DFT results

Au1 Cl1 Se1 [P2₁/c] | r2SCAN+D4 | volume 26.0 Å³/atom
Li2 Pt5 Sc2 Zr2 [I4/mmm] | r2SCAN | volume 17.3 Å³/atom
Ba3In2UO9 [P-3m1] | r2SCAN+rVV10 | volume 15.3 Å³/atom
Br2 I1 Se1 [Imm2] | r2SCAN+rVV10 | volume 33.1 Å³/atom
Au1 B3 Ti2 [P-3m1] | r2SCAN | volume 10.8 Å³/atom
Cl1 I1 N2 Zr2 [C2/m] | r2SCAN+rVV10 | volume 19.3 Å³/atom
Cs4 Se1 Te3 Zr1 [Pnma] | r2SCAN | volume 49.8 Å³/atom
As1 Au1 Ca1 [P-62m] | r2SCAN | volume 21.1 Å³/atom
Cl3 Sc1 [R-3] | r2SCAN | volume 27.6 Å³/atom; vs measured: volume 26.11 Å³/atom (293 K, diffraction)
Cs1 I3 Sc1 [P6₃/mmc] | r2SCAN+rVV10 | volume 39.3 Å³/atom
ZrO2 [P42/nmc] | r2SCAN | volume 11.3 Å³/atom; vs measured: volume 11.16 Å³/atom (diffraction)
Be1 Nb1 [Cmcm] | r2SCAN | volume 13.3 Å³/atom
O7 P2 Te1 [P2₁] | r2SCAN+rVV10 | volume 13.4 Å³/atom
K3Cd2In2As4 [I-4m2] | r2SCAN | volume 29.1 Å³/atom
PbSnSb2Te2 [P3m1] | PBEsol | volume 31.4 Å³/atom
Ca2 Cu3 O5 [Cmmm] | rev-vdW-DF2 | volume 11.8 Å³/atom
Be4 Cu1 V1 [P-3m1] | LDA | volume 8.8 Å³/atom
K1 Ta1 Te2 [P2₁/m] | r2SCAN+rVV10 | volume 27.8 Å³/atom
Na2TlGe3Cl9 [P3c1] | r2SCAN | volume 28.6 Å³/atom
O2 Rb2 [Immm] | r2SCAN | volume 22.1 Å³/atom
Y2PtC [P63/mmc] | r2SCAN | volume 19.7 Å³/atom
Al1 Pm1 Si1 [I4₁md] | r2SCAN | volume 21.3 Å³/atom
SrBeSiO4 [I-4] | r2SCAN | volume 12.5 Å³/atom
Cu1 Te3 Th1 Tl1 [Cmcm] | PBEsol | volume 30.8 Å³/atom